Calculated properties

CuFeO3 (space group C2/m); r2SCAN+U; enthalpy of formation: -1.04 eV atom⁻¹
Nb6MoRu (11-23) (space group R-3m); r2SCAN+rVV10; work function: 4.09 eV
Ho5S7 (001) (space group C2/m); r2SCAN; surface energy γ: 0.67 J m-2
LiVSi2O6 clinopyroxene (space group C2/c); r2SCAN+U; total magnetic moment per atom: 0.00 Bohr magnetons per atom
Sc3Se2S2 (space group C2/m); r2SCAN+rVV10; bulk modulus K: 65 GPa
ZnAl2GeN4 (space group I-42m); HSE06; computed minimum direct energy gap: 4.23 eV; computed band gap with SOC: 4.22 eV
In2TeS4 (space group I4/m); HSEsol; total magnetic moment per atom: 0.00 Bohr magnetons per atom
La2Ga2Se (space group R-3m); r2SCAN+D4; bulk modulus K: 70 GPa
InPS4 (space group I-4); B3LYP; total magnetic moment per atom: 0.00 Bohr magnetons per atom
LiMgAg4 (space group C2/m); r2SCAN; enthalpy of formation: -0.13 eV atom⁻¹
Cu2ZnSiTe2S2 (space group P1), temperature: 300; r2SCAN; κL along c at 300 K (r2SCAN-BTE): 5.86 W/(m K)
AgZnInTe3 (space group Cm); perturbation theory (r2SCAN); clamped-ion permittivity ε∞ used for AMSET transport calculations: 9.1
Ta4FeGe (space group P4/nbm), no spin; r2SCAN; enthalpy of formation: -0.22 eV atom⁻¹
Ba4SrO5 (space group I4/m); the Bethe-Salpeter equation (on r2SCAN's bands); Bethe-Salpeter binding energy Eb of the first singlet exciton: 0.361 eV; ΔEST: 7.4 meV; lowest bright exciton oscillator strength for optimally polarised light: 0.3 per nm³; total oscillator strength of the lowest bright exciton: 0.22 per nm³; first bright exciton energy above S1: 101 meV
ScIn3S6 (space group R3); r2SCAN; maximum directional lattice thermal conductivity at 300 K from the Boltzmann transport equation with r2SCAN: 3.10 W/(m K)
Ta6W5Os (space group Immm); r2SCAN+rVV10; shear modulus of elasticity: 109 GPa; Young's modulus E: 290 GPa
SmScO3 (space group Pnma); HSE06; volume per atom: 12.6 Å3/atom; vs experiment: volume 12.70 Å³/atom (diffraction)
perovskite potassium magnesium hydride; DD-r2SCANH; computed energy band gap: 5.07 eV
BaZnGeSe4 (space group Ama2); HSE06 with spin-orbit coupling where it matters, at 300 K; conduction-band DOS effective mass from HSE06: 0.43 mₑ
Er2NiGe (space group Amm2); Meep, on r2SCAN; contrast for dense lines and spaces on the mask: 94.8 %; mask-induced best-focus difference between two pitches: 8.0 nm
AlSb (aluminum antimonide); G0W0@r2SCAN (with r2SCAN's spin-orbit coupling added); smallest direct bandgap in single-shot GW (G₀W₀) with spin–orbit effects: 2.24 eV; computed energy difference between the lowest direct and fundamental quasiparticle gaps (G₀W₀ including spin–orbit coupling): 0.42 eV
Ba4BiS2 (space group Cmcm), (130) surface; r2SCAN; valence band maximum below the vacuum level: 2.40 eV
Ag5Zn4Al (111) (space group P4/mmm); r2SCAN; work function: 4.48 eV
CeCr2Si2C (space group P4/mmm), (001) surface; r2SCAN; surface energy γ: 1.63 J m-2